Calculations on C4H5NO4Se [P-1] (+2.4% [010] uniaxial strain) with r²SCAN+D3(BJ) yield a volume of 10.4 A^3/atom.

With MACE-MPA-0 (machine-learned potential), we obtain for Fe4Co4N [I4/mmm] a volume of 10.9 A^3/atom.

Calculations on Ba4Sr6NiPd [Pmmm] with PBEsol yield a volume of 46.8 A^3/atom.

With PET-MAD-S 1.6 (machine-learned potential), we obtain for CsTlIn2ICl3 [Pm] a volume of 38.1 A^3/atom.

With LAK, we obtain for chalcopyrite MgGeP2 a volume of 22.5 A^3/atom.

With r²SCAN+rVV10, we obtain for Sb4O3 [R-3m] a volume of 19.8 A^3/atom.

Experimentally, unstrained Sr3Ti2O7 (I4/mmm) has a volume of 12.92 Å³/atom (diffraction). With rigid-ion Morse (force field), we obtain for n = 2 Ruddlesden–Popper Sr3Ti2O7 ((110)-plane biaxial strain: -1.5%) a volume of 12.8 A^3/atom.

With r2SCAN, we obtain for Ca2LaPt2PdGa3 [Amm2] (3 GPa) a volume of 19.8 A^3/atom.

With PBEsol, we obtain for Na2TiWN4 [I-4] a volume of 14.7 A^3/atom.

With rVV10, we obtain for Mo2Re2S3Te5 [P3m1] (0.5 GPa) a volume of 22.9 A^3/atom.

With PBEsol, we obtain for K2AlGaS4 [C2] a volume of 29.9 A^3/atom.

Calculations on Ir5Au [Cmmm] with SevenNet-l3i5 (machine-learned potential) yield a volume of 15.1 A^3/atom.